Calculated properties

With LDA, we obtain for Sr3HfSn2O9 (strontium hafnium tin oxide) (Cmmm) (at 2 GPa) a volume of 13 Å³ per atom. With PBE, we obtain for CsCl-type AuMg (+1.2% uniaxial strain along [001]) a lowest optical phonon at the zone centre (negative if imaginary) of 187.8 cm⁻¹. Calculations on NbW2MoSe8 (niobium tungsten molybdenum selenide) (P3m1) (-3.6% biaxial strain in the (0001) plane, other dimensions held) with PBE+D3(BJ) yield an energy relative to the unstrained cell of 39.95 meV/atom and a mean in-plane stress, positive in tension of -9.258 GPa. With r2SCAN, we obtain for BaCaZr2O6 (barium calcium zirconium oxide) (P4/mmm) a calculated band gap of 3.8 eV. Calculations on Y3Al2BN6 (P3m1) with r2SCAN yield a density of 4.224 g/cm³, a mean distance to the nearest neighbour of 1.917 Å, a lattice constant a of 3.404 Å, a lattice constant c of 16.28 Å and a mean distance from the Y site to its 4 nearest neighbours of 2.189 Å. Calculations on TiMoGe4 (titanium molybdenum germanide) (P2/c) with r2SCAN+rVV10 (remark: doubtful: it includes the strain energy of another functional's geometry) yield an energy of formation of -0.2 eV per atom. With PBE, we obtain for Al12Sb3PAs8 (Cm) a calculated band gap of 1.3 eV. Calculations on Al3V3N8 (aluminum vanadium nitride) (Pm) (+1.5% biaxial strain in the (100) plane, other dimensions held) with SevenNet-l3i5 (machine-learned potential) yield an energy relative to the unstrained cell of 5.058 meV/atom and a mean in-plane stress, positive in tension of 4.394 GPa. Calculations on Zr3N2O3 (Cmc2_1) with MACE-MPA-0 (machine-learned potential) yield a volume of 15 Å³ per atom. With PBE+D3(BJ), we obtain for W2V2S7Se (Pm) a volume of 17 Å³ per atom. Calculations on B2 CoAl (Pm-3m) with PBEsol yield a density of states within about 0.2 eV of the Fermi level of 0.410 states/eV per atom. Calculations on alpha-Ga2O3 with r2SCAN yield a lowest optical phonon at the zone centre (negative if imaginary) of 157.8 cm⁻¹, a mean electronic relative permittivity of 4.005, a long-wavelength refractive index (mean over directions) of 2.001 and a birefringence (extraordinary less ordinary index) of -0.029. Experimentally, it has an electronic permittivity of 3.69 (α, corundum). Experimentally, Ga2O3 (R-3c) has a refractive index of 2.01 (film, 269 nm, at 633 nm, spectroscopic ellipsometry). With PBEsol, we obtain for HfW2N3 (hafnium tungsten nitride) (P-3m1) a calculated band gap of 0.0 eV. Calculations on WSiC2 (P3m1) (-3% biaxial strain in the (0001) plane) with PBE yield a volume of 11 Å³ per atom. Calculations on MnCrNiO4 (manganese chromium nickel oxide) (Cmcm) with r2SCAN yield a net moment of 1.3 μB per atom. With PET-OMAD-S (machine-learned potential), we obtain for In2GaSb2As (Imm2) a lowest optical phonon at the zone centre (negative if imaginary) of 37.10 cm⁻¹. With PBE, we obtain for PdPtCo2O4 (palladium platinum cobalt oxide) (C2/m) (+2% uniaxial strain along [001]) a longest distance from Pt to its first shell of neighbours of 2.002 Å and a mean transverse strain of -0.464 %. With PBEsol, we obtain for FePt intermetallic (R-3m) a density of states within about 0.2 eV of the Fermi level of 0.776 states/eV per atom, a mean Fermi velocity of 4.356 10⁵ m/s, a spin polarisation near the Fermi level of -49.45 %, a largest spin moment on one atom of 2.829 μB and an energy relative to the CsCl type structure of -82.85 meV/atom. As measured, FePt (CuAuI type, P4/mmm) has an ordered moment of 2.8 μB (for Fe, 300 K, atomically ordered). With SevenNet-0 (machine-learned potential), we obtain for pyrochlore Y2Hf2O7 (Fd-3m) (+1% uniaxial strain along [001]) a volume of 13 Å³ per atom. Calculations on GaAlAsSb (R3m) with PET-OMat-S (machine-learned potential) yield a bulk modulus of 55 GPa. With LDA, we obtain for Al2CS (R3m) (+2% uniaxial strain along [11-20]) an energy relative to the unstrained cell of 3.319 meV/atom and a uniaxial stress, positive in tension of 3.717 GPa. With PBEsol, we obtain for a two-dimensional (2D) nanosheet of NiSb2Te4 (+1% biaxial strain in its plane) a work function of 4.4 eV. Calculations on In2AlP3 (indium aluminum phosphide) (P3m1) with PBE+D3(BJ) yield a calculated band gap of 1.2 eV. With MACE-MPA-0 (machine-learned potential), we obtain for CuCdSn2O6 (R3) an elastic constant C11 of 218.3 GPa, an elastic constant C12 of 139.9 GPa, an elastic constant C13 of 80.27 GPa, an elastic constant C33 of 153.4 GPa and an elastic constant C44 of -12.84 GPa.